DFT results

vanadium ditelluride (P6̄m2, hexagonal) by r2SCAN+rVV10 -> volume 26.0 Å³/atom [observed: VTe2 (C2/m): volume = 24.47 Å³/atom (diffraction)]
KAu(IO₃)₄ (P1, triclinic) by DFT (r2SCAN) -> volume 16.6 Å³/atom
Ca₃Au₂Zn₉ (Immm, orthorhombic) by DFT (r2SCAN) -> volume 18.4 Å³/atom
Sr₂AlSnSe₅ (Cmc2₁, orthorhombic) by r2SCAN+rVV10 -> volume 26.6 Å³/atom
Th₅Np₃S₈ (R3̄m, rhombohedral) by DFT (r2SCAN) -> volume 23.0 Å³/atom
Y₃Bi₂As (I4/mmm, tetragonal) by r2SCAN+rVV10 -> volume 28.9 Å³/atom
CaLaTiO₄ (Aem2, orthorhombic) by r2SCAN+U -> volume 13.5 Å³/atom
C₁₆H₂₈N₂O₄ (P1̄, triclinic) by r2SCAN+rVV10 -> volume 8.0 Å³/atom
NaLiMoCl6 (P-31c) by r2SCAN+U -> volume 23.7 Å³/atom
K₂TlCaBr₅ (Cmc2₁, orthorhombic) by r2SCAN+rVV10 -> volume 35.5 Å³/atom
Pt₅Zn₄In (P4/mmm, tetragonal) by DFT (r2SCAN) -> volume 14.8 Å³/atom
K₄La₃US₈ (R3̄m, rhombohedral) by r2SCAN+rVV10 -> volume 28.3 Å³/atom
SrYRu₂Si₂ (P4mm, tetragonal) by DFT (r2SCAN) -> volume 21.5 Å³/atom
RbNa₂SbF₆ (R3, rhombohedral) by DFT (r2SCAN) -> volume 16.0 Å³/atom
BiTeO₄ (C2/c, monoclinic) by DFT (r2SCAN) -> volume 14.5 Å³/atom
MgFe₂Rh₃ (P4/mmm, tetragonal) by DFT (r2SCAN) -> volume 13.9 Å³/atom
NiRh3Ir (P-1) by DFT (r2SCAN) -> volume 13.3 Å³/atom
NiPt₅Ga₂ (Pbam, orthorhombic) by DFT (r2SCAN) -> volume 14.4 Å³/atom
C₇H₃NF₂ (P1̄, triclinic) by r2SCAN+rVV10 -> volume 10.9 Å³/atom [observed: volume = 11.80 Å³/atom (174 K, diffraction)]
CaLa₂MnO₆ (R3̄, rhombohedral) by r2SCAN+U -> volume 13.0 Å³/atom
KInSiF₆ (P312, trigonal) by DFT (r2SCAN) -> volume 17.5 Å³/atom
ScRuSb (P-62m) by DFT (r2SCAN) -> volume 18.8 Å³/atom
PtRh3Se8 (C2/m) by r2SCAN+rVV10 -> volume 19.6 Å³/atom
Sc2I3Br (C2/m) by r2SCAN+rVV10 -> volume 32.2 Å³/atom
Tb₅C₂Br₉ (P2₁/c, monoclinic) by r2SCAN+rVV10 -> volume 28.3 Å³/atom [observed: volume = 28.65 Å³/atom (293 K, diffraction)]
Nb₅W₄Fe (P4/mmm, tetragonal) by DFT (r2SCAN) -> volume 16.4 Å³/atom
Cu₆SnWSe₈ (F4̄3m, cubic) by DFT (r2SCAN) -> volume 22.5 Å³/atom
CrAmCmHfO₆ (F4̄3m, cubic) by r2SCAN+U -> volume 12.6 Å³/atom
Pd5ZnSe (P4/mmm) by DFT (r2SCAN) -> volume 15.6 Å³/atom
MgCoAs2O7 (P21/c) by r2SCAN+U -> volume 12.2 Å³/atom
BaVAs₂O₈ (P2₁/c, monoclinic) by r2SCAN+U -> volume 14.2 Å³/atom [observed: volume = 13.99 Å³/atom (diffraction)]
Ca₂Fe₂C₃ (C2/m, monoclinic) by DFT (r2SCAN) -> volume 12.5 Å³/atom